First-principles data

## Ga4Mn in Im-3m, no. 229
DFT (r2SCAN) results
lattice constant a: 5.572 Å
density: 6.410 g/cm³
mean distance to the nearest neighbour: 2.413 Å
shortest distance from Ga to its first shell of neighbours: 2.413 Å
longest distance from Ga to its first shell of neighbours: 2.413 Å
experiment: a = 5.596 Å (cubic PtHg4 type, 300 K, powder X-ray diffraction)

## Co2GaTi in I4/mmm, no. 139
DFT (r2SCAN) results
lattice constant a: 4.098 Å
lattice constant c: 5.784 Å
density: 8.050 g/cm³
mean distance to the nearest neighbour: 2.508 Å
mean distance from Ti to its 8 nearest neighbours: 2.508 Å

## BrCl3Cs2I2Pb2 in Amm2, no. 38
hybrid DFT (HSE06) results
lattice constant a: 6.429 Å
lattice constant b: 11.44 Å
lattice constant c: 11.13 Å
density: 4.544 g/cm³
mean distance to the nearest neighbour: 3.143 Å
shortest distance from Br to its first shell of neighbours: 3.031 Å

## Al2CaSi2 in P6_3/mmc, no. 194
DFT (PBEsol) results
lattice constant a: 4.146 Å
lattice constant c: 13.85 Å
density: 2.419 g/cm³
mean distance to the nearest neighbour: 2.599 Å

## AsBGaN in P-6m2, no. 187, at 0.5 GPa
r2SCAN+D3(BJ) results
lattice constant a: 3.273 Å
density: 4.458 g/cm³
mean distance to the nearest neighbour: 1.890 Å
shortest distance from B to its first shell of neighbours: 1.890 Å
longest distance from B to its first shell of neighbours: 1.890 Å
change in volume: -1.682 %

## Ru2Ni in C2/c
DFT (r2SCAN) results
lattice constant a: 7.850 Å
lattice constant b: 4.537 Å
lattice constant c: 5.034 Å
density: 11.52 g/cm³
mean distance to the nearest neighbour: 2.558 Å
β of the conventional cell: 123.0 °

## Cd2Rb2S4Sr in C2/m, no. 12, +2% isotropic strain within the (001) plane
DFT (r2SCAN) results
lattice constant a: 16.57 Å
lattice constant b: 4.352 Å
lattice constant c: 7.943 Å
density: 3.783 g/cm³
mean distance to the nearest neighbour: 2.793 Å
shortest distance from Rb to its first shell of neighbours: 3.509 Å

## wurtzite BeTe in P63mc
DFT (r2SCAN) results
lattice constant a: 3.989 Å
lattice constant c: 6.590 Å
density: 4.996 g/cm³
mean distance to the nearest neighbour: 2.449 Å
shortest distance from Be to another atom: 2.449 Å
experiment: BeTe (zincblende, F-43m): density = 5.09 g/cm³ (calculated density)

## Cu4InY in F-43m, no. 216
DFT (r2SCAN) results
lattice constant a: 7.184 Å
density: 8.203 g/cm³
mean distance to the nearest neighbour: 2.681 Å

## Al2As2In2PSb in Pm, no. 6
DFT (r2SCAN) results
lattice constant a: 5.954 Å
lattice constant b: 4.222 Å
lattice constant c: 8.385 Å
density: 4.618 g/cm³
mean distance to the nearest neighbour: 2.509 Å
β of the conventional cell: 90.02 °

## ZrTi2Se6 in P-3m1, -3.6% uniaxial strain along [1-100]
r2SCAN+D3(BJ) results
lattice constant a: 3.539 Å
lattice constant c: 18.33 Å
density: 5.402 g/cm³
mean distance to the nearest neighbour: 2.568 Å
shortest distance from Ti to its first shell of neighbours: 2.533 Å
longest distance from Ti to its first shell of neighbours: 2.567 Å

## CaO2V in R-3m, no. 166
DFT (r2SCAN) results
remark: not the ground state
lattice constant a: 3.262 Å
lattice constant c: 15.17 Å
density: 4.385 g/cm³
mean distance to the nearest neighbour: 2.232 Å

## AlBiLaO6Ru in R3, no. 146, at 12 GPa
DFT (r2SCAN) results
lattice constant a: 5.500 Å
lattice constant c: 12.63 Å
density: 8.609 g/cm³
mean distance to the nearest neighbour: 1.985 Å
change in volume: -5.650 %

## Au2CuFrSe2 in C2/m, no. 12
DFT (r2SCAN) results
lattice constant a: 9.204 Å
lattice constant b: 6.546 Å
lattice constant c: 6.483 Å
density: 7.170 g/cm³
mean distance to the nearest neighbour: 2.585 Å
β of the conventional cell: 96.08 °

## CdHgSTe in Pmm2, no. 25
DFT (r2SCAN) results
lattice constant a: 4.436 Å
lattice constant b: 4.439 Å
lattice constant c: 12.25 Å
density: 6.506 g/cm³
mean distance to the nearest neighbour: 2.670 Å

## AlCoMn in P4/nmm, no. 129
DFT (PBEsol) results
lattice constant a: 2.764 Å
lattice constant c: 8.831 Å
density: 6.933 g/cm³
mean distance to the nearest neighbour: 2.399 Å